Computed values

Crystal; Space group; System; Theory; Average volume per atom [A^3/atom]; expt.
Pb2IrMnY2; #115; -; RPBE; 24.8; -
Y2Sc3N5; #139; -; PW91; 12.9; -
TaLuO4; #13; -; SevenNet-0 (machine-learned potential); 12.6; volume = 11.92 Å³/atom (diffraction)
ordered Cu3Sn0.5Ge0.5; #25; uniaxial strain ∥ [010]: +0.8%; DFT-PBE; 13.9; -
ordered WS1.75Se0.25; #156; pressure: 0.5 GPa; GFN1-xTB (tight binding); 17.1; -
Zr5CN4; #12; -; DFT-PBEsol; 12.0; -
NiPtRu2; #123; uniaxial strain ∥ [100]: -1.2%; DFT-PBEsol; 13.1; -
ordered In0.5Ga0.5N; #156; -1% equibiaxial strain in (0001); PET-OMat-S (machine-learned potential); 13.7; -